MoCr₂O₉ in Cmmm, #65 / PET-MAD-S 1.6 (machine-learned potential) / volume: 13.4 Å³/atom
Mg₄As₂S in P3m1, #156, P3m1-ordered, unlike-pair fraction 25% / PW91 / volume: 27.8 Å³/atom
Sn₂CuPd in P3̄m1, #164 / SevenNet-0 (machine-learned potential) / volume: 20.0 Å³/atom
In₆As₅N in P31m, #157 / PBEsol / volume: 25.6 Å³/atom
GeSi₂O₆ in C2, #5, +1% biaxial strain parallel to (001) / r2SCAN / volume: 13.2 Å³/atom
MnRuO3 in R3c, -1% biaxial strain in the (0001) plane / PBE / volume: 10.3 Å³/atom
B2 CdAg / PBEsol / volume: 18.2 Å³/atom [measured: volume 18.46 Å³/atom (diffraction)]
B1 ZnO / r2SCAN / volume: 9.8 Å³/atom [measured: ZnO (P63mc): volume 11.90 Å³/atom (293 K, diffraction)]
Hf2ZrTiO8 in I-42m / PBEsol / volume: 10.7 Å³/atom
ZrMoN2 in P-3m1, +3% biaxial strain in the (11-20) plane / LDA / volume: 11.1 Å³/atom
Li₄SiGeO₆ in Cm, #8, uniaxial [001] strain of -2.4% / vdW-DF2 / volume: 10.9 Å³/atom
Al₃MnHoSi in Pmma, #51 / PBE / volume: 16.9 Å³/atom
CeB3C3 in R3m / LDA / volume: 9.2 Å³/atom
Ni₂RuTiSi₈ in P2/m, #10, at a pressure of 4 GPa / r2SCAN / volume: 13.9 Å³/atom
SnTiS₄ in P3m1, #156 / PBE+D3(BJ) / volume: 20.7 Å³/atom
Cs-I / PBEsol / volume: 108.6 Å³/atom [measured: volume 111.66 Å³/atom (78 K, diffraction)]
Sn₃Sr in Pm3̄m, #221 / PBE / volume: 28.9 Å³/atom
Ru₅Nb₂Ta₂Ti in P4/mmm, #123, at a pressure of 5 GPa / r2SCAN / volume: 15.3 Å³/atom
AlB₄P₅ in R3m, #160 / PET-MAD-S 1.6 (machine-learned potential) / volume: 13.1 Å³/atom
CrTeO₆ in P4mm, #99, at a pressure of 5 GPa / PBEsol / volume: 12.5 Å³/atom
Pb2BiTaO6 in Amm2, +0.8% biaxial strain in the (001) plane / PBE / volume: 17.9 Å³/atom
ordered AlAs₀.₅Sb₀.₅ in R3m, #160 / PBEsol / volume: 25.9 Å³/atom
pyrite-type MgTe2 in Pa-3, -1.5% biaxial strain in the (111) plane / PBEsol / volume: 28.0 Å³/atom [measured: unstrained MgTe2 (Pa-3): volume 28.89 Å³/atom (diffraction)]
BiSrBa in Imm2, #44 / PET-MAD-S 1.6 (machine-learned potential) / volume: 42.0 Å³/atom